Computed values

Crystal, Symmetry, System, lab value, Method, Result
ZrS2, R-3m, -, -, r2SCAN+rVV10, rms displacement along one axis at 298 K (Zr) 0.095 Å; rms displacement along one axis at 298 K (S) 0.085 Å
LaIrF7, P21/c, -, -, r2SCAN, vibrational free energy (50 K) 49 meV/atom; vibrational free energy (100 K) 46 meV/atom; vibrational free energy (200 K) 32 meV/atom; vibrational free energy (298 K) 8 meV/atom; vibrational free energy (600 K) -104 meV/atom; vibrational free energy (1000 K) -310 meV/atom
NbP2S8, P-4n2, at 300 K, -, r2SCAN, median free path (heat carriers) 47 nm; median speed (heat carriers) 1.5 km/s; median lifetime (heat carriers) 24 ps
orthorhombic rubidium difluorophosphate, Pnma, -, -, r2SCAN, highest phonon frequency 1366 cm-1; highest longitudinal phonon frequency at gamma 1366 cm-1; mean phonon frequency 388 cm-1; Debye temperature of the mean phonon frequency 744 K; widest phonon gap 283 cm-1; zero point energy 72.2 meV/atom
SrPdF5, C2/c, -, -, r2SCAN, calculated least direct gap 1.34 eV
orthorhombic vanadium(III) oxychloride, Pmmn, -, "band gap 2.0 eV (orthorhombic layered oxyhalide (FeOCl type), optical absorption)", r2SCAN+U+rVV10, calculated least direct gap 1.62 eV
orthorhombic Cs2Se3, Cmc21, -, -, r2SCAN+rVV10, "rms displacement at 298 K (Cs, a) 0.186 Å; rms displacement at 298 K (Cs, b) 0.156 Å; rms displacement at 298 K (Cs, c) 0.174 Å; rms displacement at 298 K (Se, a) 0.164 Å; rms displacement at 298 K (Se, b) 0.165 Å; rms displacement at 298 K (Se, c) 0.173 Å"
cubic lithium zinc antimonide, -, -, -, r2SCAN, powder d 186 pm/V; largest d with pump and harmonic polarised alike 254 pm/V; refractive index 3.529; Miller ratio 0.124 pm/V